At the DFT (r2SCAN) level, Zn2SnGeSb4 (space group I-4) shows a ΔEf of -0.08 eV per atom.

At the phonons at Γ and the response to a field (r²SCAN+rVV10) level, Tl2HgSnSe4 (space group I-42m) shows a relative permittivity εr (static, AMSET input) of 26.7 and an effective polar phonon energy of 12 meV.

According to Boltzmann equation in r²SCAN+rVV10, with Mg's mass set to 114.8, ordered Mg0.5Zn0.5Te0.5Se0.5 (space group R3m) (temperature: 300, mass of: Mg, mass: 114.8) has a share of κ_lat due to interband phonon tunnelling at 300 K (r2SCAN, Boltzmann equation, mass substitution on one element) of 0.72 %, a four-phonon contribution to the total scattering rate of heat-carrying phonons at 300 K with one element's mass modified (BTE, r2SCAN) of 14.1 %, a mean free path above which phonons carry half of the heat at 300 K (Boltzmann transport equation, r²SCAN, altered mass for one element) of 102.7 nm, a κph,a (300 K, r2SCAN BTE, modified mass for one atomic species) of 11.20 W/mK, a κL along b at 300 K (r2SCAN, phonon BTE, modified mass for one element) of 11.20 W/mK and a κph ∥ c (300 K, phonon BTE, DFT-r2SCAN, modified mass for one element) of 8.35 W/mK.

At the DFT (r2SCAN) level, Sc4SiN3(10-10) surface (space group P6_3/mmc) shows a work function φ of 2.76 eV.

At the DFT (r2SCAN) level, Y3C2 (space group C2/m) shows a V/N of 20.5 Å3/atom.

According to DFT (r2SCAN), Sr3Ge2N2 (space group P2_1/m) has a lowest of the three principal plasma energies of 0.49 eV, an Ep,mid/Ep,max of the three principal plasma energies of 0.16, a solar absorptance αs (flat surface) of 69 %, a visible light transmittance of a film 10 nm thick of 51 %, a plasmonic quality factor −ε1/ε2 at 633 nm of 0.00 and a reflectivity at 633 nm of 26 %.

At the AMSET without the carriers' screening of phonons (r²SCAN's bands fitted to HSE06's, with spin-orbit coupling) level, HgBe2Se3 (space group Cc) shows an AMSET-calculated hole mobility μh at 900 K of 5 cm²/(V s), an AMSET power factor S²σ at optimal hole doping at 900 K of 8.1 μW/(cm K²), an AMSET thermopower at 900 K for 10¹⁹ cm⁻³ hole doping of 470 μV K⁻¹, a ZT_max (p-type, T = 900 K, κph assumed) of 0.53, a hole mobility μh at 900 K along the second-highest-mobility axis (AMSET) of 4 cm²/(V s) and a polar optical phonon scattering rate of holes in the pure crystal at 900 K of 351.2 per ps.

According to DFT (LDA), Bi4Te2Se (space group R-3m) has a net spin moment of 0.00 Bohr magnetons per atom.

At the r²SCAN+U level, TaV3O6 (space group R3) shows a shear modulus of elasticity of 91 GPa and a Young's modulus of 236 GPa.

At the DFT (r2SCAN) level, Cu2SiTe3 (space group Cc) shows a V/N of 26.0 Å3/atom.

At the DFT (r2SCAN) level, perovskite-type PrRh3B shows a V/N of 15.3 Å3/atom. In experiments on it, the volume is 14.92 Å³/atom (diffraction).

According to DD-r²SCANH with spin-orbit coupling, BaSrZrSnO6 (space group F-43m) has a calculated energy gap of 7.31 eV.

At the DFT (r2SCAN) level, Y2SbTe (space group R-3m) shows a shear modulus of elasticity of 37 GPa and a Young's modulus of 94 GPa.

At the PBE0 level, Mg3SeS2 (space group P-3m1) shows a V/N of 18.5 Å3/atom.

At the DFT (r2SCAN) level, AuSb (space group P63/mmc) shows a shear modulus of elasticity of 18 GPa and a Young's modulus of 51 GPa.

At the DFT-PBEsol level, SnP3 (space group R-3m) shows a shear modulus of elasticity of 29 GPa and a Young's modulus of 73 GPa.

At the DFT (r2SCAN) level, Pd5AlSb (space group Pnma) shows a ΔEf of -0.56 eV per atom.

At the r²SCAN+rVV10 level, Fe2C (space group Pnnm) shows a shear modulus of elasticity of 109 GPa and a Young's modulus of 285 GPa.

At the hybrid DFT (HSE06) level, ullmannite-type BiIrTe shows a calculated minimum direct band gap of 1.24 eV.

At the AMSET without the carriers' screening of phonons (r²SCAN's bands fitted to HSE06's, with spin-orbit coupling) level, Pb3(AsO4)2 (space group C2/c) shows a relative contribution of polar optical phonons to electron scattering in the pure crystal at 900 K of 99 %, an AMSET n-type PF_best/PF_worst at 900 K and the optimal doping for the best axis of 1.6, an AMSET power factor at 900 K and optimal electron doping along the most favourable axis of 1.8 μW/(cm K²), an AMSET n-type conductivity at 900 K for n = 10¹⁹ cm⁻³ of 3 S/cm and an electron drift mobility μ computed using AMSET at a carrier density of 10¹⁹ cm⁻³ and 900 K of 2 cm²/(V s).

According to an optimally tuned hybrid (PBE-based, with a spin-orbit correction), SrP2O6 (space group P21/c) has a calculated lowest direct band gap minus fundamental band gap from the optimally tuned hybrid of 0.00 eV.

At the hybrid DFT (HSE06) level, YS2 (space group P2_1/c) shows a calculated energy gap of 1.11 eV.

At the strained cells' levels (r²SCAN, without spin-orbit coupling) level, ordered CdTe0.5Se0.5 (space group P-4m2) shows a hole deformation potential of 2.0 eV.

At the DFT (r2SCAN) level, SrSi2O5 (space group Cmce) shows an energy separation to the next conduction band at the CBM of 0.81 eV, a minimum energy spacing between the highest and second-highest valence bands near the band edge of 0.00 eV, a minimum eigenvalue of the hole effective-mass tensor of 0.81 mₑ, a maximum eigenvalue of the hole effective-mass tensor of 27.45 mₑ, an abs(Ev↑ − Ev↓) of 0.00 eV and a separation ΔE between the top valence band and the next lower band at the hole band edge of 0.04 eV.